Calculated properties

DFT (r2SCAN) predicts that cubic AuCuTaZn [F4̄3m] has a density of 13.78 g/cm³, a mean distance to the nearest neighbour of 2.707 Å, a lattice constant a of 6.252 Å and a mean distance from the Ta site to its 8 nearest neighbours of 2.707 Å.
hybrid DFT (HSE06) gives Pb4S2SeTe [P4mm] (+4.5% uniaxial strain along [100], other dimensions held) a mean distance to the nearest neighbour of 2.896 Å, a shortest distance from S to its first shell of neighbours of 2.772 Å and a longest distance from S to its first shell of neighbours of 3.178 Å.
r²SCAN+SOC gives LaTiPd2 [P4/mmm] a volume of 19.5 Å³ per atom.
BLYP+U gives cubic aluminium orthovanadate (AlVO₄) [F4̄3m] a lowest optical phonon at the zone centre (negative if imaginary) of 33.66 cm⁻¹, a mean electronic relative permittivity of 2.562, a long-wavelength refractive index (mean over directions) of 1.601 and a birefringence (extraordinary less ordinary index) of 0.000.
hybrid DFT (HSE06) gives cubic CaGaSrZn [F4̄3m] (remark: without LO-TO splitting) a highest zone-center phonon of 160 cm⁻¹.
DFT (r2SCAN) gives tetragonal Br₅ClCs₂Rh [I4mm] an elastic constant C13 of 9.52 GPa, an elastic constant C33 of 15.14 GPa, an elastic constant C44 of 7.47 GPa, a largest spin moment on one atom of 0.549 μB, a Poisson's ratio (Hill average) of 0.310 and a longitudinal speed of sound in a polycrystal of 2.062 km/s.
DFT (LDA) predicts that rhombohedral Bi₂SSb₂Te₅ [R3m] has an electron effective mass of 0.19 electron masses.
hybrid DFT (HSE06) gives orthorhombic HfNi₅ [Cmmm] a lowest optical phonon at the zone centre (negative if imaginary) of 123.7 cm⁻¹.
DD-r²SCANH+SOC gives TaNbCo2Si2 [P-4m2] (+1.5% biaxial strain in the (001) plane, other dimensions held) (remark: doubtful: the step to a band edge, which was taken from another method's bands, may not hold here) a calculated smallest direct gap of 1.754 eV.
HSE12 gives orthorhombic AgPdRhTi [Pmmm] a volume of 14.9 Å³ per atom.
DFT (r2SCAN) gives MgV2Te4 [C2/m] a largest spin moment on one atom of 2.192 μB.
vdW-DF-cx gives tetragonal B₂CLaPd₂ [I4/mmm] (remark: doubtful: it includes the strain energy of another functional's geometry) a formation energy of -0.55 eV per atom.
DFT (r2SCAN) predicts that Pb3GeSe4 [P4/mmm] (on the lattice of Pb3SnSe4) has a mean distance to the nearest neighbour of 2.976 Å and a mean distance from the Ge site to its 6 nearest neighbours of 3.010 Å.
DFT (r2SCAN) predicts that orthorhombic CSi₂Sn [Fmm2] has a longest distance from Si to its first shell of neighbours of 1.918 Å.
MACE-MPA-0 (machine-learned potential) predicts that RhPdNi2Ge2 [P4mm] has a shear modulus (Hill average) of 45.93 GPa, a Young's modulus (Hill average) of 126.1 GPa, an elastic constant C11 of 193.4 GPa, an elastic constant C12 of 160.2 GPa, an elastic constant C13 of 127.3 GPa and an elastic constant C33 of 275.8 GPa.
SCAN gives tetragonal Ag₂CuIn [P4/mmm] a formation energy of 0.03 eV per atom.
DFT-PBEsol predicts that zinc-blende beryllium monoxide has a mean lattice thermal conductivity at 300 K of 414.6 W/(m K) and a mean lattice thermal conductivity at 300 K with a single isotope of each element of 424.8 W/(m K). When BeO (alpha, P63mc) is measured, the thermal conductivity is 2.72 W/(cm K) (300 K).
DD-PBE0+SOC gives SrNb2O6 [C2/m] a calculated band gap of 6.07 eV. In experiments on SrNb2O6 (P21/c), the band gap is 4.18 eV (powder, UV-vis diffuse reflectance absorption edge).
DFT-PBEsol gives rhombohedral ordered In₀.₂Ga₀.₈P [R3m] a volume of 21.1 Å³ per atom.
hybrid DFT (HSE06) predicts that BaPdGe3 [I4mm] (-3% uniaxial strain along [110]) (remark: without LO-TO splitting) has a highest zone-center phonon of 198 cm⁻¹.
DFT-PBEsol predicts that tetragonal CuPS₃ [P4₂/mnm] (P = 8 GPa) (remark: doubtful) has a static dielectric constant of 12.2.
DFT-PBEsol predicts that orthorhombic Cu₅W [Cmmm] has a volume of 12.2 Å³ per atom.
AFQMC gives orthorhombic AgLiS [Cmme] a cohesive energy of 3.341 eV/atom.
DFT-PBEsol predicts that rhombohedral Al₂S₅SeZn₃ [R3] ((0001) plane strained biaxially by -1.5%) has a volume of 20.3 Å³ per atom.